Calculated properties

Formula & Space group & System & Functional & Remark & Result & measured \\
\hline
HgMg₇Te₈ (mercury magnesium telluride) & Pm, #6 & - & RPBE & - & electron effective mass 0.17 m₀ & - \\
NbTiSi₄ (niobium titanium silicide) & C2/m, #12 & biaxial ε∥ = -0.75%, (001) plane & WC & - & electronic DOS in a window of about ±0.4 eV centered on the Fermi energy 0.398 states/eV per atom & - \\
Ag₃NbSe₄ (silver niobium selenide) & P4̄3m, #215 & - & PBE+D3(BJ)-ATM & - & hole eff. mass (directional harmonic avg.) 0.618 m₀; G_Hill 10.73 GPa; Young's modulus E in the Hill approximation 28.10 GPa; stiffness matrix element C11 52.53 GPa; stiffness matrix element C12 10.60 GPa & - \\
Hf2TiO6 & I4/mmm & at 8 GPa & GGA-PBEsol & - & ΔV/V -2.770 % & - \\
HgZnTe₂ (mercury zinc telluride) & R3m, #160 & (0001)-plane biaxial strain: +2.4%, cell clamped out of plane & GGA-PBEsol & without LO-TO splitting & top zone-centre optical mode 165 cm-1 & - \\
YSc₃GaN₅ (yttrium scandium gallium nitride) & I4mm, #107 & keeping the YSc₃InN₅ lattice & GGA-PBEsol & - & mean NN distance 2.168 Å; Ga-site bond length averaged over the 6 nearest neighbours 2.246 Å & - \\
Fe₂GeO & Cmmm, #65 & - & GGA-PBEsol & - & mean atomic volume 11.5 A^3/atom & - \\
Sc3AlN & Pm-3m & - & PET-OMat-S (machine-learned potential) & - & frequency of the lowest Γ-point optical mode (negative values denote imaginary frequencies) 217.7 cm-1 & - \\
In₃Ga₂Al₃N₈ (indium gallium aluminum nitride) & P3m1, #156 & under uniaxial strain of -2.4% in the [112̄0] direction & GGA-PBE & - & average transverse strain 0.596 % & - \\
GaInO₃ (gallium indium oxide) & R3̄, #148 & - & GGA-PBEsol & - & formation energy per atom -1.76 eV/atom & - \\
Sn₃Ge₅Se₇Te & Pm, #6 & [100]–[010] shear strain: +3.6% & LDA & - & calculated min. direct gap 0.335 eV & - \\
rock-salt NaF & - & - & PET-OMAD-S (machine-learned potential) & without LO-TO splitting & top zone-centre optical mode 237 cm-1 & highest zone-centre phonon 250.5 cm⁻¹ \\
In₅PAs₂Sb₂ & Cm, #8 & biaxial ε∥ = -3.6%, (010) plane & GGA-PBEsol & - & largest As–ligand distance in the first coordination shell 2.644 Å; strain along the (010) plane normal 2.956 % & - \\
Ca₂CdSnCl₈ (calcium cadmium tin chloride) & P4mm, #99 & under 1.5 GPa pressure & PBE0@PBE & - & calculated band-gap energy 3.56 eV & - \\
InSbSe₂Te & R3m, #160 & - & r2SCAN+D3(BJ) & - & stiffness matrix element C33 37.75 GPa; stiffness matrix element C44 10.79 GPa; νH 0.299 & - \\
Y₃CeO₄ (yttrium cerium oxide) & Amm2, #38 & under 15 GPa pressure & HSE & - & highest spin moment of any atom 0.591 Bohr magnetons & - \\
Cs₃RbF₄ (cesium rubidium fluoride) & Cmmm, #65 & - & PBE0@PBE & - & calculated min. direct gap 8.003 eV & - \\
MoGeSi & I4mm, #107 & - & GGA-PBEsol & - & lattice constant a 3.246 Å; lattice parameter c 8.013 Å; volumetric mass density 7.737 g/cm³; mean NN distance 2.619 Å; minimum first-shell coordination distance d_min of Si 2.617 Å; largest Si–ligand distance in the first coordination shell 2.737 Å & - \\
AlSc₂Ga₃N₆ (aluminum scandium gallium nitride) & P3m1, #156 & under uniaxial strain of -1% in the [0001] direction & GGA-PBEsol & - & hole eff. mass (directional harmonic avg.) 0.719 m₀; E(ε) − E(0) 1.435 meV per atom; σ (uniaxial, tension positive) -4.492 GPa & - \\
L12 AuCu₃ & Pm3̄m, #221 & under 16 GPa pressure & GGA-PBEsol & - & lattice constant a 3.621 Å; volumetric mass density 13.55 g/cm³; mean NN distance 2.561 Å; minimum first-shell coordination distance d_min of Cu 2.561 Å; largest Cu–ligand distance in the first coordination shell 2.561 Å; ΔV/V -7.395 % & AuCu3 (L1_2, Pm-3m) at ambient pressure: a = 3.743 Å (293 K) \\
cubic TlBr & Pm3̄m, #221 & - & GGA-PBE & - & calculated band-gap energy 2.00 eV & band gap 2.66 eV (CsCl structure, 4.2 K, indirect, X6+ to R6-) \\
Ba₂TiPbO₆ (barium titanium lead oxide) & Amm2, #38 & - & GGA-PBEsol & - & formation energy per atom -2.48 eV/atom & - \\
SrAl₂HfO₆ (strontium aluminum hafnium oxide) & I4̄2m, #121 & - & GGA-PBEsol & - & calculated band-gap energy 3.21 eV & - \\
Li₂WO₄ (lithium tungsten oxide) & Fd3̄m, #227 & biaxial ε∥ = +2.4%, (001) plane & GGA-PBEsol & - & static dielectric constant κ 12.3 & unstrained Li2WO4 (R-3): static permittivity 5.5 (ceramic, at microwave frequency, sintered at 640 C) \\
NiAl & C2/m & +1% biaxial strain in the (010) plane & GGA-PBEsol & - & mean atomic volume 12.3 A^3/atom & unstrained NiAl (Pm-3m): volume 11.96 Å³/atom (diffraction) \\
cristobalite-type BAsO₄ & - & - & r²SCAN & - & calculated band-gap energy 5.10 eV & - \\
Li₂VOsO₆ (lithium vanadium osmium oxide) & R3, #146 & - & MACE-MPA-0 (machine-learned potential) & - & mean atomic volume 10.0 A^3/atom & - \\
RuMo5N6 & P-3m1 & - & PET-OMat-S (machine-learned potential) & - & formation energy per atom -0.31 eV/atom & - \\
TiMoN₂ (titanium molybdenum nitride) & Pmm2, #25 & - & GGA-PBEsol & - & electronic DOS in a window of about ±0.2 eV centered on the Fermi energy 0.082 states/eV per atom; G_Hill 248.0 GPa; Young's modulus E in the Hill approximation 598.4 GPa; νH 0.206; aggregate compressional wave velocity VP 9.503 km/s; polycrystalline transverse sound velocity 5.780 km/s & - \\
CaCu5-type LaCu₅ & - & - & GGA-PBEsol & - & mean atomic volume 15.1 A^3/atom & - \\
8H-SiC & - & biaxial ε∥ = -1.5%, (0001) plane & Tersoff (force field) & - & E(ε) − E(0) 8.875 meV per atom; average in-plane stress (σxx + σyy)/2 (tensile > 0) -9.407 GPa & - \\
wurtzite BN & - & +1.5% strain along the [0001] axis, no transverse cell relaxation & GGA-PBEsol & without LO-TO splitting & top zone-centre optical mode 1104 cm-1 & unstrained BN (hexagonal, AA' stacking, P63/mmc): highest zone-centre phonon 1367 cm⁻¹ (infrared spectroscopy) \\